Calculated properties

Task: estimate the PET-OMAD-S (machine-learned potential) result for niningerite (magnesium sulfide).
Answer: volume 17.4 Å³/atom
In the lab, MgS (Fm-3m) shows a volume of 17.61 Å³/atom (diffraction).

Task: estimate the r2SCAN result for B7N2P5 (#119) (remark: doubtful).
Answer: extinction coefficient at 589 nm 0.090

Q: What does PBEsol give for CuMo2Ti3 (#164)?
A: The calculated band gap is 0.00 eV.

Q: What does PET-OMat-S (machine-learned potential) give for Al2CrZr3C2 (#156)?
A: The elastic constant C44 is 93.03 GPa, the Poisson's ratio (Hill average) is 0.223, the longitudinal speed of sound in a polycrystal is 6.675 km/s, the transverse speed of sound in a polycrystal is 3.988 km/s and the elastic Debye temperature is 523.3 K.